According to vdW-DF-C09, Na2YBiTe4 in P2/m has a ΔHf of -0.98 eV atom⁻¹.

At the PBEsol level, Ga4NPAs2 in Amm2 (remark: without LO-TO splitting) shows a top zone-centre optical mode of 478 cm-1.

At the HISS level, sphalerite (ZnS) shows an average volume per atom of 19.6 Å3/atom. In experiments on it, the volume is 19.78 Å³/atom (diffraction).

At the r2SCAN level, Ca2Y2AgAuTe6 in Amm2 ((001)-plane biaxial strain: -2%) shows a longest Te bond length in the first coordination shell of 3.286 angstrom and a lattice strain perpendicular to the (001) planes of 1.609 %.